{"compound": "cubic lutetium manganese selenide LuMn6Se8", "space_group": "#225", "system": "+2% strain applied along the [111] axis", "method": "PBEsol", "remark": "not the ground state", "volume [A^3/atom]": 28.1}
{"compound": "trigonal titanium manganese fluoride Ti2MnF9", "space_group": "#164", "method": "HSE06", "volume [A^3/atom]": 15.5}
{"compound": "trigonal zirconium titanium carbide ZrTi5C4", "space_group": "#156", "method": "r²SCAN", "volume [A^3/atom]": 12.9}
{"compound": "monoclinic Pb3TeSeI2", "space_group": "#8", "method": "SevenNet-0 (machine-learned potential)", "volume [A^3/atom]": 40.4}
{"compound": "monoclinic intermetallic Ti3NbFe", "space_group": "#12", "system": "under 8 GPa", "method": "MACE-MPA-0 (machine-learned potential)", "volume [A^3/atom]": 14.9}
{"compound": "C40 chromium disilicide", "system": "-1.5% (0001) biaxial strain", "method": "PET-MAD-S 1.6 (machine-learned potential)", "volume [A^3/atom]": 11.4, "experiment": "unstrained CrSi2 (P6422): volume = 12.02 Å³/atom (diffraction)"}
{"compound": "cubic intermetallic V6RhPd", "space_group": "#200", "method": "r²SCAN", "volume [A^3/atom]": 13.5}
{"compound": "tetragonal lanthanum iron silicide LaFeSi3", "space_group": "#107", "system": "-1.5% strain applied along the [110] axis", "method": "PBEsol", "volume [A^3/atom]": 16.5}
{"compound": "AlB5N6", "space_group": "P3m1", "system": "-1.2% biaxial strain in the (10-10) plane", "method": "PBEsol", "volume [A^3/atom]": 6.5}
{"compound": "orthorhombic scandium aluminum gallium nitride ScAl2Ga2N5", "space_group": "#44", "method": "PET-OMAD-S (machine-learned potential)", "volume [A^3/atom]": 11.5}
{"compound": "monoclinic lead hafnium zirconium oxide Pb2Hf2ZrO8", "space_group": "#12", "method": "PET-OMat-S (machine-learned potential)", "volume [A^3/atom]": 16.3}
{"compound": "monoclinic potassium thallium oxide KTlO", "space_group": "#12", "system": "-3.6% strain applied along the [010] axis", "method": "PBEsol", "volume [A^3/atom]": 22.5, "experiment": "unstrained KTlO (C2/m): volume = 23.41 Å³/atom (diffraction)"}
{"compound": "cubic lithium bismuth oxide Li3BiO4", "space_group": "#217", "method": "HSE06", "volume [A^3/atom]": 10.2}
{"compound": "In3Ga2As2Sb3", "space_group": "Cm", "method": "r²SCAN", "volume [A^3/atom]": 29.9}
{"compound": "W2Mo2CrN5", "space_group": "P3m1", "system": "+0.75% uniaxial strain along [0001]", "method": "r²SCAN", "volume [A^3/atom]": 9.8}
{"compound": "orthorhombic nickel trialuminide", "space_group": "#47", "system": "+1.6% (001) biaxial strain", "method": "LDA", "volume [A^3/atom]": 13.5}
{"compound": "rhombohedral cadmium manganese telluride CdMnTe2", "space_group": "#160", "method": "r²SCAN", "remark": "not the ground state", "volume [A^3/atom]": 33.7}
{"compound": "orthorhombic ScSiGe", "space_group": "#63", "method": "PBEsol", "volume [A^3/atom]": 17.1}
{"compound": "SnSb4Se7", "space_group": "P-3m1", "method": "r2SCAN+rVV10", "volume [A^3/atom]": 27.1}
{"compound": "hexagonal intermetallic V5Ta", "space_group": "#189", "method": "r2SCAN-L", "volume [A^3/atom]": 14.6}
{"compound": "tetragonal hafnium zirconium niobium antimonide HfZrNbSb", "space_group": "#139", "method": "r²SCAN", "volume [A^3/atom]": 20.9}
{"compound": "rhombohedral CdZn4Se4Te", "space_group": "#160", "system": "-1% (0001) biaxial strain", "method": "HSE06", "volume [A^3/atom]": 25.0}
{"compound": "tetragonal ruthenium iron zinc carbide RuFe2ZnC", "space_group": "#123", "method": "r²SCAN", "volume [A^3/atom]": 11.7}
{"compound": "PuRhAl", "space_group": "P-62m", "method": "r²SCAN", "remark": "not the ground state", "volume [A^3/atom]": 19.1}